When hexagonal Sr2NiZn2P3 in P63/mmc, #194 is calculated with r2SCAN, the volume per atom is 20.2 Å^3/atom.
When PuNbO6 in R-3 is calculated with r2SCAN+U, the volume per atom is 14.3 Å^3/atom.
We ran r2SCAN on monoclinic La6FeAg2 in P21/c, #14 and found that its volume per atom is 31.4 Å^3/atom.
We ran r2SCAN on tetragonal Ca2MgSn2 in P4/mbm, #127 and found that its volume per atom is 28.6 Å^3/atom.
We ran r2SCAN on monoclinic FrNp2F8 in C2/m, #12 and found that its volume per atom is 16.9 Å^3/atom.
We ran r2SCAN on tetragonal La6FeNiIn2 in I4mm, #107 and found that its volume per atom is 30.2 Å^3/atom.
When Tl3Cr2PaS6 in C2/m is calculated with r2SCAN, the volume per atom is 23.5 Å^3/atom.
When tetragonal Rb4PuO5 in I4, #79 is calculated with r2SCAN, the volume per atom is 20.9 Å^3/atom.
When tetragonal Sc2TiAlN in P4/mmm, #123 is calculated with r2SCAN, the volume per atom is 16.0 Å^3/atom.
We ran r2SCAN on tetragonal SrPd4P2 in P42/mnm, #136 and found that its volume per atom is 16.8 Å^3/atom.
We ran r2SCAN on orthorhombic CuSbOS in Pbcm, #57 and found that its volume per atom is 17.3 Å^3/atom.
When Ti2Rh3Ge in Cmmm is calculated with r2SCAN, the volume per atom is 14.4 Å^3/atom.
We ran r2SCAN on tetragonal BaMg2In in P4/nmm, #129 and found that its volume per atom is 32.9 Å^3/atom.
We ran r2SCAN on hexagonal MoRhP in P-62m, #189 and found that its volume per atom is 13.6 Å^3/atom.
When rhombohedral Cu3ZnSi in R-3m, #166 is calculated with r2SCAN, the volume per atom is 13.3 Å^3/atom.
When monoclinic Ag4SiSe4 in Cm, #8 is calculated with r2SCAN, the volume per atom is 22.8 Å^3/atom.
We ran r2SCAN on monoclinic SrB3O4(OH)3 in P21/c, #14 and found that its volume per atom is 9.3 Å^3/atom.
When c-sodium thiophosphate is calculated with r2SCAN, the volume per atom is 21.2 Å^3/atom. In the lab, Na3PS4 (P-421c) shows a volume of 21.44 Å³/atom (300 K, diffraction).
When TiV2Au in P42/mmc is calculated with r2SCAN, the volume per atom is 15.3 Å^3/atom.
When orthorhombic BiZr4Te3 in Pmmn, #59 is calculated with r2SCAN+rVV10, the volume per atom is 25.7 Å^3/atom.
When CuAg12Au5 in C2/m is calculated with r2SCAN, the volume per atom is 17.0 Å^3/atom.
We ran r2SCAN on WNi2RhPt2 in Pmc21 and found that its volume per atom is 13.6 Å^3/atom.
When tetragonal MnGa2S4 (manganese thiogallate) in I-42m, #121 is calculated with r2SCAN, the volume per atom is 21.6 Å^3/atom. Experiment gives MnGa2S4 (C2/c) a volume of 20.77 Å³/atom (diffraction).
We ran r2SCAN+rVV10 on GdYAsI2 in P3m1 and found that its volume per atom is 32.0 Å^3/atom.
When monoclinic Zr5Ti2In5 in C2/m, #12 is calculated with r2SCAN, the volume per atom is 21.5 Å^3/atom.
When tetragonal TiTaAu4 in P4/mmm, #123 is calculated with r2SCAN, the volume per atom is 17.3 Å^3/atom.
We ran r2SCAN on monoclinic Cm5Re2O12 in C2/m, #12 and found that its volume per atom is 14.2 Å^3/atom.
We ran r2SCAN+U on Na2CoGaO4 in R-3m and found that its volume per atom is 9.7 Å^3/atom.
When monoclinic Mg2TiO4 (magnesium orthotitanate) in C2, #5 is calculated with r2SCAN, the volume per atom is 10.7 Å^3/atom.
When monoclinic CsLuCuTe3 in P21/m, #11 is calculated with r2SCAN+rVV10, the volume per atom is 34.5 Å^3/atom.
When YbPd5Al2 in I4/mmm is calculated with r2SCAN, the volume per atom is 15.6 Å^3/atom.
We ran r2SCAN on orthorhombic SrAl3AmO7 in Cmm2, #35 and found that its volume per atom is 13.3 Å^3/atom.